Simulation summary

At the PET-MAD-S 1.6 (machine-learned potential) level, S4 Sn3 Zn1 in No. 166 shows a volume of 22.3 Å³/atom.
According to MACE-MPA-0 (machine-learned potential), Co1 Ga1 Ni6 in No. 123 has a volume of 11.2 Å³/atom.
At the HSE06+D3(BJ) level, S2 Se2 Ti1 W1 in No. 164 ((0001)-plane biaxial strain: +1%) shows a volume of 18.8 Å³/atom.
At the LDA level, rock-salt HgSe in Fm-3m (started as I4/mmm) shows a volume of 22.3 Å³/atom. When HgSe (F-43m) is measured, the volume is 27.98 Å³/atom (diffraction).
According to r2SCAN, Ir1 Mg1 Ru1 Ta1 in No. 216 has a volume of 15.2 Å³/atom.
At the r2SCAN level, C1 Co1 Pd1 Y2 in No. 123 ((001)-plane biaxial strain: +1%) shows a volume of 17.9 Å³/atom.
According to HSE06+D3, silicon tetrafluoride (SiF$_4$) in No. 217 (remark: doubtful: two programs disagree under rVV10) has a volume of 16.0 Å³/atom. Experiment gives it a volume of 15.83 Å³/atom (diffraction).
According to r²SCAN+D3(BJ), C$_{10}$H$_{10}$O$_4$S$_2$ in No. 2 (pressure: 2 GPa) has a volume of 8.9 Å³/atom. Measurements on C10H10O4S2 (P-1) at ambient pressure find a volume of 10.29 Å³/atom (296 K, diffraction).
According to PBEsol, Cd2 Hg1 Se2 Te1 in No. 156 has a volume of 30.4 Å³/atom.
At the HSE06+D3(BJ) level, C$_3$H$_{20}$N$_4$S$_{10}$ in No. 42 shows a volume of 13.6 Å³/atom.
According to HSE06, Au2 La3 in No. 139 has a volume of 29.3 Å³/atom.
According to N12, URhSn in P-62m has a volume of 20.6 Å³/atom.
At the PBEsol level, Au1 Ge1 Sb1 in No. 216 (uniaxial strain ∥ [110]: +2%) shows a volume of 23.0 Å³/atom.
At the r2SCAN level, Ba2Pd3Bi3 in Immm shows a volume of 28.8 Å³/atom.
At the PET-OMat-S (machine-learned potential) level, chalcopyrite cadmium germanium arsenide shows a volume of 26.4 Å³/atom.
At the TM level, Mg1 Te2 Zr1 in No. 194 (pressure: 2 GPa) shows a volume of 24.0 Å³/atom.
At the HSE06 level, ordered Mg$_{0.2}$Hg$_{0.2}$Zn$_{0.6}$Se in No. 44 shows a volume of 24.9 Å³/atom.
According to LDA, C$_{24}$H$_{12}$B$_2$N$_4$S$_4$ in No. 2 (pressure: 2 GPa) has a volume of 10.1 Å³/atom. When C24H12B2N4S4 (P-1) at ambient pressure is measured, the volume is 12.53 Å³/atom (173 K, diffraction).
At the r²SCAN+rVV10 level, C$_6$H$_{12}$N$_2$O$_4$Sn in No. 15 shows a volume of 9.4 Å³/atom.
According to r²SCAN+D3(BJ), Hf2 S8 Sn1 Zr1 in No. 1 (pressure: 1 GPa) has a volume of 22.0 Å³/atom.
According to PET-OMat-S (machine-learned potential), A15 Ti$_3$Sb ((001)-plane biaxial strain: -0.8%) has a volume of 17.6 Å³/atom. Experimentally, unstrained Ti3Sb (Pm-3n) has a volume of 17.76 Å³/atom (diffraction).
According to SevenNet-l3i5 (machine-learned potential), Co4CuAl3 in R-3m has a volume of 11.4 Å³/atom.
According to SevenNet-0 (machine-learned potential), Mo1 V2 in No. 194 has a volume of 14.2 Å³/atom.
At the r2SCAN level, Pd2Ge in P4/nmm (+2.4% biaxial strain in the (001) plane) shows a volume of 15.9 Å³/atom.
According to r2SCAN, WMoGeSi3 in P4mm has a volume of 13.8 Å³/atom.
According to rev-vdW-DF2, Bi1 F6 N1 S2 in No. 65 (remark: doubtful: two programs disagree under rev-vdW-DF2) has a volume of 17.3 Å³/atom.
At the PBEsol level, cubic potassium hexachlororhenate (remark: not the ground state) shows a volume of 25.9 Å³/atom. Experiment gives it a volume of 26.64 Å³/atom (diffraction).
According to r2SCAN, Mo1 Ti4 in No. 87 (uniaxial strain ∥ [100]: +1.5%) has a volume of 16.9 Å³/atom.
At the PBEsol level, Mn1 Nb2 Se4 in No. 12 (↑↓↑↓ spin stacking of (001) planes) shows a volume of 19.0 Å³/atom.
According to r2SCAN, Bi1 Ir1 Ti6 in No. 200 (pressure: 6 GPa) has a volume of 16.3 Å³/atom.
According to PET-OMAD-S (machine-learned potential), rhombohedral bismuth in No. 166 ((10-10)-plane biaxial strain: -2%) has a volume of 33.7 Å³/atom. In the lab, unstrained Bi (R-3m) shows a volume of 35.38 Å³/atom (diffraction).
At the PET-MAD-S 1.6 (machine-learned potential) level, F6 Na1 Rh1 Sr1 in No. 149 ((0001)-plane biaxial strain: +0.8%) shows a volume of 15.1 Å³/atom.